DFT results

SiC [P6<sub>3</sub>mc], ε<sub>biax</sub> = -0.5% in the (0001) plane; AM05; calculated band gap: 1.82 eV [experimental value: unstrained SiC (6H, P63mc): band gap = 3.02 eV (298 K)]
molybdenum niobium nitride MoNb<sub>5</sub>N<sub>6</sub> [Cmmm]; SCAN; calculated band gap: 0.00 eV
CdHgSe2 [P3m1], -4.5% biaxial strain in the (11-20) plane; PBEsol; perpendicular strain ε<sub>⊥</sub> along the (11-20) normal: 5.647 %
GeSi<sub>2</sub>N<sub>4</sub> [Pm], +3% [100] uniaxial strain, lateral dimensions fixed; SevenNet-0+D3(BJ) (machine-learned potential); E<sub>strain</sub>: 10.33 meV atom⁻¹; σ (uniaxial, tension positive): 9.896 GPa
ordered AlAs<sub>0.5</sub>Sb<sub>0.5</sub> [P-4m2], with the lattice vectors of Ga<sub>2</sub>AsSb; PET-MAD-S 1.6 (machine-learned potential); C<sub>44</sub>: 44.44 GPa; isotropic Poisson ratio (VRH): 0.269; speed of sound (longitudinal, polycrystalline): 5.115 km s⁻¹; S-wave velocity of the polycrystalline material: 2.875 km s⁻¹; elastic Debye temperature θ<sub>D</sub>: 322.4 K
gallium arsenide GaAs [P6<sub>3</sub>/mmc]; GFN1-xTB (tight binding); volume per atom: 19.8 A^3/atom [experimental value: GaAs (F-43m): volume = 22.59 Å³/atom (diffraction)]
calcium mercury antimonide CaHg<sub>2</sub>Sb<sub>2</sub> [I4/mmm]; r2SCAN; average DOS within approximately ±0.2 eV of the Fermi level: 0.410 states/eV per atom
hexagonal La<sub>2</sub>O<sub>3</sub>; PBEsol; volume per atom: 15.9 A^3/atom [experimental value: La2O3 (Ia-3): volume = 18.62 Å³/atom (diffraction)]
Ti3Ga [Fm-3m]; r2SCAN; average DOS within approximately ±0.2 eV of the Fermi level: 0.782 states/eV per atom; mean carrier speed at the Fermi energy: 2.865 10⁵ m/s; spin polarization near E<sub>F</sub>: -26.09 %; highest spin magnetic moment among all atomic sites: 1.353 μB
niobium cobalt nickel silicide NbCo<sub>4</sub>Ni<sub>3</sub>Si<sub>4</sub> [Pm]; PBEsol; average DOS within approximately ±0.4 eV of the Fermi level: 0.773 states/eV per atom
Bi<sub>2</sub>PCl [P3m1]; r2SCAN+rVV10; calculated band gap: 0.00 eV
zirconium silicide ZrSi<sub>2</sub> [I4/mmm]; PBE; average DOS within approximately ±0.2 eV of the Fermi level: 0.806 states/eV per atom; mean carrier speed at the Fermi energy: 4.573 10⁵ m/s
ReMoS2Te2 [P3m1], -1% biaxial strain in the (0001) plane; optB88-vdW; calculated band gap: 0.00 eV
rhombohedral Bi [R-3m]; r2SCAN; average DOS within approximately ±0.4 eV of the Fermi level: 0.135 states/eV per atom; energy relative to the Pm-3m phase: -74.49 meV atom⁻¹
CuGeSSe [Pm]; rev-vdW-DF2; calculated band gap: 0.00 eV
α-Sn [Fd-3m], -0.75% biaxial strain in the (001) plane; PET-OMat-S (machine-learned potential); volume per atom: 36.6 A^3/atom [experimental value: unstrained Sn (Fd-3m): volume = 34.19 Å³/atom (diffraction)]
Ga2AlSbAs2 [Imm2]; PBE; formation energy from the elements: -0.28 eV per atom
HfZr<sub>2</sub>CN<sub>2</sub> [P3m1]; PET-OMAD-S (machine-learned potential); G<sub>H</sub>: 147.9 GPa; Young's modulus E in the Hill approximation: 366.3 GPa; C<sub>11</sub>: 422.7 GPa; C<sub>12</sub>: 127.2 GPa; C<sub>13</sub>: 153.8 GPa; C<sub>33</sub>: 386.3 GPa
InAlP2 [P-4m2]; r2SCAN; volume per atom: 23.0 A^3/atom
ordered Cd<sub>0.25</sub>Zn<sub>0.75</sub>O [Amm2]; PBE; G<sub>H</sub>: 31.33 GPa; Young's modulus E in the Hill approximation: 86.21 GPa; isotropic Poisson ratio (VRH): 0.376; speed of sound (longitudinal, polycrystalline): 5.242 km s⁻¹; S-wave velocity of the polycrystalline material: 2.337 km s⁻¹
PbTiN2 [P-6m2]; HSE06; calculated band gap: 0.00 eV
scandium indium aluminum nitride Sc<sub>3</sub>InAlN<sub>5</sub> [R3m], +3% biaxial strain parallel to (0001), zero out-of-plane strain; PBEsol; mean nearest-neighbor separation: 2.240 Å; minimum first-shell distance around N: 2.164 Å; maximum distance from N to its first-shell neighbors: 2.359 Å
cubic perovskite YAlO<sub>3</sub>; MACE-MPA-0 (machine-learned potential); minimum optical phonon frequency ω<sub>min</sub> at the Γ point (imaginary modes negative): -47.19 cm-1
MnOsPtGa intermetallic [R3m]; PBE; formation energy from the elements: -0.18 eV per atom
InAlPSb [Pmm2]; PET-MAD-S 1.6 (machine-learned potential); formation energy from the elements: -0.32 eV per atom
NaSc2FeO6 [R-3]; SevenNet-l3i5 (machine-learned potential); C<sub>44</sub>: 24.85 GPa; isotropic Poisson ratio (VRH): 0.278; speed of sound (longitudinal, polycrystalline): 5.592 km s⁻¹; S-wave velocity of the polycrystalline material: 3.102 km s⁻¹; elastic Debye temperature θ<sub>D</sub>: 446.0 K
body-centered cubic Na; PBE; C<sub>44</sub>: 6.11 GPa; isotropic Poisson ratio (VRH): 0.344 [experimental value: C44 = 4.34 GPa (bcc, single crystal, 299 K, adiabatic), Poisson's ratio = 0.34 (bcc, 298 K, annealed)]
Sr2OI2 [Cmmm]; WC; calculated band gap: 2.39 eV
hafnium niobium germanide HfNb<sub>3</sub>Ge<sub>4</sub> [Pmmn]; MACE-MPA-0 (machine-learned potential); volume per atom: 17.4 A^3/atom
cadmium nickel chloride CdNiCl<sub>4</sub> [C2/m], +1.2% uniaxial deformation along [010]; rVV10; minimum optical phonon frequency ω<sub>min</sub> at the Γ point (imaginary modes negative): 73.39 cm-1
hexagonal BN, +3% uniaxial deformation along [1-100]; HSE06@PBE; calculated band gap: 4.68 eV [experimental value: unstrained BN (hexagonal, P63/mmc): band gap = 6.4 eV (approximate)]
Mn2AuSi [P4/mmm]; PBEsol; volume per atom: 13.0 A^3/atom